Simulation summary

Ruddlesden–Popper Sr3Ti2O7 in I4/mmm by LAK -> reciprocal of the direction-averaged inverse hole effective mass 1.441 m0
PbSnO2 in P4mm, +1.5% uniaxial strain along [110], other dimensions held by rev-vdW-DF2 -> mean distance to the closest neighbouring atom 2.267 angstrom, shortest center-to-vertex distance in the Sn coordination polyhedron 2.234 angstrom, distance from tin to the furthest atom in its first coordination sphere 2.234 angstrom
Hf₂TiO₆ in No. 71 by PBEsol -> lowest Γ-point phonon frequency excluding acoustic modes (imaginary reported as negative) -191.2 1/cm
ZrSSe in No. 156 by GW (G0W0 from PBE) -> calculated smallest direct gap 2.077 eV
1T-tungsten disulfide in No. 164 by r2SCAN+rVV10 (remark: doubtful: it includes the strain energy of another functional's geometry) -> formation energy from the elements -0.65 eV/atom [lab value: WS2 (P63/mmc): formation enthalpy = -62 kcal/mol (298 K)]
alpha-bismuth, uniaxial strain ε = +3% along [11̄00] by PBEsol (remark: doubtful: the cells may differ in a second way, such as a distortion that only some of them made, so their differences needn't come from the stated change) -> lattice parameter a 4.627 angstrom, c-axis length 11.22 angstrom, crystal density 10.16 g/cm³, mean distance to the closest neighbouring atom 3.071 angstrom, shortest center-to-vertex distance in the Bi coordination polyhedron 3.071 angstrom, distance from bismuth to the furthest atom in its first coordination sphere 3.452 angstrom [lab value: unstrained Bi (R-3m): density = 9747 kg/m³ (293 K); unstrained Bi (hex, R-3m): a = 4.546, c = 11.86 Å]
B2 iron monoaluminide, ε_biax = +1.6% in the (001) plane by PBE -> mean atomic volume 12.0 Å³ per atom [lab value: unstrained FeAl (Pm-3m): volume = 12.32 Å³/atom (diffraction)]
CsCeO₂ in No. 123, uniaxial strain ε = +1% along [001] by PBE -> mean atomic volume 24.0 Å³ per atom
CdCl2, sheet by PBE (remark: without LO-TO splitting) -> highest-frequency Γ mode without LO–TO splitting 230 1/cm
SbTiNbO6 in P-1, -1% biaxial strain in the (001) plane by r2SCAN -> mean atomic volume 12.1 Å³ per atom
Rb₄CrS₄ in No. 215 by PBEsol -> total magnetic moment per atom 0.22 μB/atom
ordered Ge₂.₅Si₀.₅N₄ in No. 82, ε_biax = -1% in the (001) plane by LAK -> m_e* 0.28 m0
ordered Ga₀.₅Al₀.₅P in No. 156, uniaxial strain ε = -1% along [11̄00] by GFN1-xTB (tight binding) -> mean atomic volume 21.8 Å³ per atom
Eu2Pd3AuSi4 in P-4m2 by PBE+U -> formation energy from the elements -0.70 eV/atom
body-centered cubic niobium, at 4 GPa by vdW-DF-cx -> N(E) within ~0.2 eV of E_F 1.447 states/eV per atom, mean Fermi speed 5.845 10⁵ m/s
zinc blende silicon carbide, +1.5% shear deformation between [001] and [110] by PBE -> E(ε) − E(0) 1.772 meV/atom, shear stress 3.607 GPa